DFT results

Calculations on CuZnO2 [P4/nmm] (on the lattice of SnZnO2) with DFT-PBE (remark: doubtful) yield a mean density of states in a window of roughly ±0.2 eV centred on E_F of 0.244 states/eV per atom.
With LAK, we obtain for Ti2SiGe [Pmmm] a mean density of states in a window of roughly ±0.2 eV centred on E_F of 0.527 states/eV per atom.
Calculations on TaRhCo2 [P4/mmm] with AM05 yield a computed band gap of 0.0 eV.
With PET-MAD-S 1.6 (machine-learned potential), we obtain for ordered W₀.₅Mo₀.₅S₃ [P4/mmm] a mean atomic volume of 25 Å³ per atom.
Calculations on NbHfSi₄ [F222] with PET-OMat-S (machine-learned potential) (remark: without LO-TO splitting) yield a highest optical phonon frequency at Γ of 386 cm⁻¹.
With MACE-MPA-0+D3(BJ) (machine-learned potential), we obtain for Ti₃GeO₈ [Cmmm] (with the lattice vectors of Sn₃GeO₈) (remark: without LO-TO splitting) a highest optical phonon frequency at Γ of 669 cm⁻¹.
Calculations on ZnCd₂Te₃ [P3m1] (under biaxial strain of -2.4% in the (0001) plane) with DFT-PBEsol yield a ΔE vs. the undeformed cell of 9.539 meV/atom and an average in-plane stress (tensile positive) of -1.933 GPa.
With rev-vdW-DF2, we obtain for PtHfS₄ [P2/m] a directional harmonic mean hole mass ⟨1/m_h*⟩⁻¹ of 0.590 m_0.
With DFT-PBE, we obtain for ordered In₀.₅Al₀.₅N [P3m1] (ε = +2% along [0001], all other strain components zero) a ΔE vs. the undeformed cell of 4.975 meV/atom and a uniaxial tensile stress (negative in compression) of 6.145 GPa.
Calculations on SnHfO₄ [Cmmm] with DFT-PBEsol yield a computed band gap of 2.5 eV.
Calculations on MnZn₆O₈ [Fm-3m] with DFT-r2SCAN yield a min. optical phonon freq. at Γ (imag. as negative) of 78.10 cm⁻¹.
Calculations on ordered Ba₀.₅Sr₀.₅HfO₃ [P4/mmm] (+2% [010] uniaxial strain) with PBE+D3(BJ)-ATM yield a computed band gap of 3.6 eV.
With LAK, we obtain for tetragonal tungsten disilicide [I4/mmm] (-2% [100] uniaxial strain) a mean density of states in a window of roughly ±0.2 eV centred on E_F of 0.070 states/eV per atom, a ΔE vs. the undeformed cell of 7.106 meV/atom and a uniaxial tensile stress (negative in compression) of -8.553 GPa.
Calculations on gamma-FeTiH₂ [Cmmm] (initial space group Cmmm) with DFT-PBE yield a net magnetic moment μ of 0.1 μ_B/atom.
Calculations on GaInNAs [P3m1] with DFT-PBEsol yield a mean atomic volume of 19 Å³ per atom.
Calculations on KScO2 [R-3m] (-3% uniaxial strain along [1-100]) with DFT (LDA) yield a min. optical phonon freq. at Γ (imag. as negative) of 139.5 cm⁻¹.
With DFT-PBE, we obtain for sphalerite (zinc sulfide) (+3% (001) biaxial strain, out-of-plane dimension fixed) (remark: without LO-TO splitting) a highest optical phonon frequency at Γ of 236 cm⁻¹. Measurements on unstrained ZnS (F-43m) find a highest zone-centre phonon of 278 cm⁻¹ (at 16 K, by Raman scattering).
With DFT-PBEsol, we obtain for Ti7NiSi8 [Cm] (+0.8% biaxial strain in the (100) plane) a unit-cell edge length a of 9.883 Å, a b-axis length of 7.290 Å, a lattice parameter c of 8.132 Å, a ρ of 4.452 g/cm^3, a mean NN distance of 2.456 Å and a distance from silicon to the closest atom in its first coordination shell of 2.380 Å.
Calculations on VCoSi [F-43m] (-1% biaxial strain in the (001) plane) with WC yield a directional harmonic mean hole mass ⟨1/m_h*⟩⁻¹ of 0.657 m_0.
Calculations on Ta₂VN₃ [P-6m2] with DFT-PBEsol yield a ρ of 12.60 g/cm^3, a mean NN distance of 2.154 Å, a unit-cell edge length a of 2.875 Å, a lattice parameter c of 8.374 Å and an average distance from the Ta site to its 6 nearest neighbors of 2.199 Å.
Calculations on ZnMnS₂ [Cm] with mBJ yield a net magnetic moment μ of 0.0 μ_B/atom.
With DFT-PBE, we obtain for 24R-silicon carbide (+1.2% [1-100] uniaxial strain) a mean atomic volume of 11 Å³ per atom. In experiments on unstrained SiC (24-layer polytype, R3m), the volume is 10.37 Å³/atom (diffraction).
With DFT-r2SCAN, we obtain for alpha-SnBaP₂O₈ (-4.5% [010] uniaxial strain) (remark: without LO-TO splitting) a highest optical phonon frequency at Γ of 1200 cm⁻¹.
Calculations on monoclinic GaInO₃ (+3% (001) biaxial strain, out-of-plane dimension fixed) with DFT-PBEsol yield an average in-plane stress (tensile positive) of 8.949 GPa.
Calculations on TaTiC₂ [P2/m] (+0.75% [001] uniaxial strain) with DFT-r2SCAN yield a mean density of states in a window of roughly ±0.4 eV centred on E_F of 0.272 states/eV per atom, a ΔE vs. the undeformed cell of 0.910 meV/atom and a uniaxial tensile stress (negative in compression) of 3.694 GPa.
Calculations on AlCu [P-1] (-1% uniaxial strain along [001]) with DFT-r2SCAN yield a mean density of states in a window of roughly ±0.2 eV centred on E_F of 0.199 states/eV per atom, a ΔE vs. the undeformed cell of 1.032 meV/atom and a uniaxial tensile stress (negative in compression) of -2.229 GPa.
With DFT-PBEsol, we obtain for RbLaS2 [R-3m] (-1.2% biaxial strain in the (10-10) plane) a ΔE vs. the undeformed cell of 2.072 meV/atom and an average in-plane stress (tensile positive) of -0.945 GPa.
Calculations on Zn₃SeTe₂ [P3m1] with DFT-PBE (remark: without LO-TO splitting) yield a highest optical phonon frequency at Γ of 205 cm⁻¹.
With DFT-PBEsol, we obtain for NbZr2Te6 [C2/m] an average distance from the Zr site to its 6 nearest neighbors of 2.866 Å.
Calculations on InCuBaH₆ [F-43m] with DFT-PBEsol yield a formation enthalpy of -0.1 eV per atom.
With PET-OMat-S (machine-learned potential), we obtain for VNb₂Ti₃N₆ [Amm2] (remark: without LO-TO splitting) a highest optical phonon frequency at Γ of 688 cm⁻¹.
With HSE06@PBE, we obtain for Cs₄SeS₄ [P-43m] (under biaxial strain of +3% in the (111) plane) a computed band gap of 2.0 eV.